Computed values

compound; space group; case; functional; remark; ω_max(Γ) [cm^-1]; expt.
ScYAuAg; No. 216; -; GGA-PBEsol; without LO-TO splitting; 184; -
YInSTe; No. 160; -; r²SCAN; without LO-TO splitting; 228; -
Y₂ZrNiCu₂Al₃; No. 38; -; SevenNet-l3i5 (machine-learned potential); without LO-TO splitting; 308; -
CdB₂SiO₆; No. 148; -; r²SCAN; without LO-TO splitting; 1264; -
TiSi₂C₃; No. 156; biaxial ε_∥ = +0.5%, (101̄0) plane; r²SCAN; without LO-TO splitting; 824; -
SrAu₂GeS₂Se₂; No. 5; -; PET-OMat-S (machine-learned potential); without LO-TO splitting; 354; -
GaS; No. 58; uniaxial ε_[100] = +2%, ε_⊥ = 0; GGA-PBEsol; without LO-TO splitting; 386; unstrained GaS (layered hexagonal, P63/mmc): highest zone-centre phonon 359 cm⁻¹ (Raman spectroscopy)
IrPt2Al2; P-3m1; at 5 GPa; PET-OMAD-S (machine-learned potential); without LO-TO splitting; 381; -
anti-ThCr2Si2-type La₂BiO₂; -; -; PET-OMAD-S (machine-learned potential); without LO-TO splitting; 451; -
RePd2; Cmcm; on the lattice of ReNi2; GGA-PBEsol; without LO-TO splitting; 368; -
CdPb3S3Se; Pmmm; -; HSE06; without LO-TO splitting; 205; -
FeTe; No. 225; -; rVV10; "not the ground state; without LO-TO splitting"; 113; -
RbCrF₆; No. 148; -; LDA; without LO-TO splitting; 683; -
Ti₂S; No. 194; -; HISS; without LO-TO splitting; 378; -
RuTiAl; I4mm; +6.75% shear strain between [110] and [001]; GGA-PBEsol; without LO-TO splitting; 393; -
TeO₂; No. 26; -; HSE06+D3; without LO-TO splitting; 828; TeO2 (P43212): highest zone-centre phonon 786 cm⁻¹ (single crystal, 85 K, Raman scattering)
Li₂BaSrP₂; No. 164; -; N12; without LO-TO splitting; 398; -
PtCu₂Al; No. 123; -; r²SCAN; without LO-TO splitting; 280; -
MgTaPt₂; No. 123; -; r²SCAN; without LO-TO splitting; 293; -
Rb₂PdOSe; No. 44; -; HSE06; without LO-TO splitting; 423; -
InGa4Sb5; R3m; at 3 GPa; r²SCAN; without LO-TO splitting; 236; -
HgTlBiSnBr₄; No. 8; -; GGA-PBEsol; "doubtful: it relaxed to a cell whose proportions differ from the given one's by over 8%; without LO-TO splitting"; 140; -
TiNb₂B₄; No. 71; -; GGA-PBEsol; without LO-TO splitting; 864; -
ScZr₃C; No. 221; -; SOGGA11; without LO-TO splitting; 464; -